La₁₂AlSn₃ (P4/mmm, #123) | HSE12 | electronic density of states near the Fermi level (within about 0.4 eV): 0.854 states/eV per atom
Mo₄Au₃O₁₂ (Im-3, #204) | SOGGA | electronic density of states near the Fermi level (within about 0.4 eV): 0.301 states/eV per atom
NpSi₂ (C2/c, #15), +1.5% equibiaxial strain in (001) | PBEsol | electronic density of states near the Fermi level (within about 0.4 eV): 1.870 states/eV per atom | strain energy E_s: 5.338 meV per atom | direction-averaged in-plane stress σ_ip (positive for tension): 2.880 GPa
Co₅NiSe₈ (F-43m, #216) | PBEsol | electronic density of states near the Fermi level (within about 0.4 eV): 0.620 states/eV per atom
ordered Co₃Al₂.₅Ga₁.₅ (Pm, #6), ordered Pm structure with 75% unlike-atom pairs | r2SCAN+rVV10 | electronic density of states near the Fermi level (within about 0.4 eV): 0.667 states/eV per atom
PtSn₂Nb₂S₁₀ (P-3m1, #164), under 2 GPa | SG4 | electronic density of states near the Fermi level (within about 0.4 eV): 0.266 states/eV per atom
MoNb₂WSe₈ (Pmm2, #25) | r2SCAN+D3(BJ) | electronic density of states near the Fermi level (within about 0.4 eV): 0.476 states/eV per atom | G_Hill: 30.91 GPa | aggregate Young's modulus Y (VRH): 76.83 GPa | ν_VRH: 0.243
Nb₁₆CuPt (Cmmm, #65) | r2SCAN+D3(BJ) | electronic density of states near the Fermi level (within about 0.4 eV): 0.913 states/eV per atom
Mg₄Pd₃Cu (Fmmm, #69) | PBEsol | electronic density of states near the Fermi level (within about 0.4 eV): 0.352 states/eV per atom
TaTi2O6 (P-31m), P-31m order with 33% unlike pairs | r2SCAN | electronic density of states near the Fermi level (within about 0.4 eV): 0.395 states/eV per atom | spin polarisation near the Fermi level: 62.14 % | highest spin magnetic moment among all atomic sites: 0.443 Bohr magnetons | total energy with respect to the P-31m configuration with 67% unlike-atom pairs: 76.58 meV per atom
Ba₃SrV₂O₈ (Amm2, #38) | r2SCAN | electronic density of states near the Fermi level (within about 0.4 eV): 0.268 states/eV per atom | spin polarisation near the Fermi level: 97.85 % | highest spin magnetic moment among all atomic sites: 1.029 Bohr magnetons
Ta₁₂SnRh₃ (Fm-3, #202) | OFR2 | electronic density of states near the Fermi level (within about 0.4 eV): 0.893 states/eV per atom
MnGeN2 (R-3m) | PBEsol (remark: not the ground state) | electronic density of states near the Fermi level (within about 0.4 eV): 0.521 states/eV per atom | highest spin magnetic moment among all atomic sites: 2.381 Bohr magnetons; vs observed: MnGeN2 (phase not stated): ordered moment = 4.8 μB (for Mn, 4.2 K)
ScHf₃C₂Te₂ (P-6m2, #187) | PBEsol | electronic density of states near the Fermi level (within about 0.4 eV): 0.320 states/eV per atom | configurational energy (P3m1 ordering taken as zero): -0.712 meV per atom
AlB2-type CrB2 (P6/mmm) | r2SCAN | electronic density of states near the Fermi level (within about 0.4 eV): 0.509 states/eV per atom | highest spin magnetic moment among all atomic sites: 2.073 Bohr magnetons; vs observed: ordered moment = 0.5 μB (hexagonal C32 (AlB2-type), single crystal, for Cr, neutron scattering)
BaCuMnTe₃ (P2₁/m, #11) | SOGGA | electronic density of states near the Fermi level (within about 0.4 eV): 0.451 states/eV per atom | spin polarisation near the Fermi level: 65.00 % | highest spin magnetic moment among all atomic sites: 3.744 Bohr magnetons
ordered Zr₀.₂Ti₀.₈Se₂ (P-3m1, #164), under 2 GPa | LDA | electronic density of states near the Fermi level (within about 0.4 eV): 0.381 states/eV per atom
HfZr₂VN₄ (Cm, #8), uniaxial strain ∥ [100]: -0.75% | r2SCAN | electronic density of states near the Fermi level (within about 0.4 eV): 0.268 states/eV per atom | highest spin magnetic moment among all atomic sites: 1.848 Bohr magnetons | strain energy E_s: 0.808 meV per atom | tension-positive uniaxial stress: -2.967 GPa
Fe₁₃Ga₃ (Amm2, #38), under 2.5 GPa | r2SCAN | electronic density of states near the Fermi level (within about 0.4 eV): 0.513 states/eV per atom | spin polarisation near the Fermi level: -36.52 % | highest spin magnetic moment among all atomic sites: 2.712 Bohr magnetons
La8Sb3As2S3 (C2/m) | TM | electronic density of states near the Fermi level (within about 0.4 eV): 0.378 states/eV per atom
Sn (Cmcm), +3% biaxial strain in the (001) plane | LDA | electronic density of states near the Fermi level (within about 0.4 eV): 0.176 states/eV per atom
Ga₃Al₅N₇Sb (P3m1, #156) | r2SCAN | electronic density of states near the Fermi level (within about 0.4 eV): 0.067 states/eV per atom
C₈H₆N₂O₂Te₄ (P-1, #2), -2% equibiaxial strain in (010) | v2-sregTM | electronic density of states near the Fermi level (within about 0.4 eV): 0.088 states/eV per atom
TiCoSi (Pnma, #62), uniaxial strain ∥ [100]: -1% | r2SCAN | electronic density of states near the Fermi level (within about 0.4 eV): 0.718 states/eV per atom | strain energy E_s: 1.214 meV per atom | tension-positive uniaxial stress: -2.616 GPa